DFT results

r2SCAN meta-GGA run on LiCoSeCl [I212121, no. 24] finished: magnetic moment = 0.00 μB/atom
r2SCAN+U run on Mn3O2F4 [P42/mnm, no. 136] finished: volume = 11.8 Å³/atom
r2SCAN+U run on NiCo2MnO6 [R3, no. 146] finished: magnetic moment = 0.00 μB/atom
r2SCAN meta-GGA run on MgGaBO4 [I-4, no. 82] finished: magnetic moment = 0.00 μB/atom
r2SCAN meta-GGA run on CuPdTeSe3 [Pc, no. 7] finished: formation energy = -0.20 eV/atom
r2SCAN+U run on LiCo2O4 [P2/c, no. 13] finished: volume = 9.4 Å³/atom
DD-r2SCANH with spin-orbit coupling run on Li3PaSe4 [P2/c, no. 13] finished: calculated band gap = 2.33 eV
HSE06 hybrid DFT run on Hg2AuSe2F [C2/m] finished: calculated least direct gap = 3.50 eV
vdW-DF-cx run on brucite (Mg(OH)2) finished: magnetic moment = 0.00 μB/atom
r2SCAN meta-GGA run on LiTaN2 [P3m1, no. 156] finished: formation energy = -1.20 eV/atom
r2SCAN meta-GGA run on VSeS [P21/m] finished: formation energy = -0.94 eV/atom
HSE06 hybrid DFT run on NaPN2 [Pna21, no. 33] finished: calculated least direct gap = 6.12 eV
r2SCANh run on Y3ScO6 [R-3] finished: calculated band gap = 6.04 eV
DFT (PBE) run on TiMo4B15 [R3m, no. 160] finished: density = 5.88 g/cm³, energy above competing phases = 95 meV/atom, cohesive energy = 6.55 eV/atom, states at Fermi level = 0.23 per eV per atom
DD-r2SCANH with spin-orbit coupling run on RbScSiO4 [P31c, no. 159] finished: calculated band gap = 7.97 eV
r2SCAN meta-GGA run on O'3-NaNiO2 [C2/m] finished: formation energy = -1.40 eV/atom
r2SCAN meta-GGA run on Ba2Pt4Si [R3m, no. 160] finished: magnetic moment = 0.00 μB/atom
r2SCAN meta-GGA run on LiNiRhCl6 [R3, no. 146], element: Li finished: calculated band gap with all the Li removed = 0.00 eV
r2SCAN+rVV10 run on Rb2Ag2SiTe4 [P2/c, no. 13] finished: formation energy = -0.58 eV/atom
HSE06 hybrid DFT run on ZrSnSe3 [Pnma, no. 62] finished: calculated least direct gap = 1.19 eV, calculated band gap with spin-orbit coupling = 1.17 eV [observed: band gap = 1.07 eV (orthorhombic needle-like phase, powder, diffuse reflectance)]
DFT (PBE) run on γ-CsPbBr3 finished: calculated least direct gap = 2.12 eV
r2SCANh run on LiGaO2 [Pna21, no. 33] finished: volume = 10.6 Å³/atom [observed: volume = 10.75 Å³/atom (diffraction)]
DFT (PBE) run on ZrBr [R3m, no. 160] finished: formation energy = -0.81 eV/atom
r2SCAN meta-GGA run on Na2CdH4 [P21/m, no. 11] finished: calculated least direct gap = 4.46 eV
r2SCAN+rVV10 run on KYZrS4 [P21/m, no. 11] finished: formation energy = -2.03 eV/atom
r2SCAN meta-GGA run on TiBe2C2 [P-3m1] finished: formation energy = -0.54 eV/atom
r2SCAN meta-GGA run on EuZn2As2 [P-3m1, no. 164] (remark: the magnetic order is undecided) finished: largest atomic moment = 6.83 μB, magnetisation = 0.75 T, size of the spin polarisation at Fermi level = 86 %, lead of parallel spins over the best other order = 2 meV per magnetic atom [observed: ordered moment = 7.33 μB (single crystal, for Eu, 4 K, single-crystal neutron diffraction), saturation moment per atom = 1.4 μB (trigonal, single crystal, 2 K, VSM magnetization)]
r2SCAN+U+rVV10 fit to orders, mean field run on Rb2CrBrCl3 [Aea2] finished: mean-field Curie temperature by the fit to orders = 335 K
r2SCAN+U run on Fe3TiO6 [P1, no. 1] finished: formation energy = -2.10 eV/atom
r2SCAN+rVV10 run on W2HgAs [P4/nmm, no. 129] finished: density = 14.09 g/cm³, energy above competing phases = 110 meV/atom, cohesive energy = 5.09 eV/atom, states at Fermi level = 0.37 per eV per atom
r2SCAN meta-GGA run on LaFeNi4 [Cmmm] finished: lead of parallel spins with both orders on one structure = 57.0 meV per magnetic atom, change of the lead of parallel spins for each 1% more volume = -0.22 meV per magnetic atom, excess volume of parallel spins over the opposed order = -0.09 %, size of the moments with parallel spins over that in the opposed order = 1.19
r2SCAN meta-GGA run on Tl2YMgOF5 [I4mm, no. 107], no spin finished: density = 6.84 g/cm³, cohesive energy = 4.80 eV/atom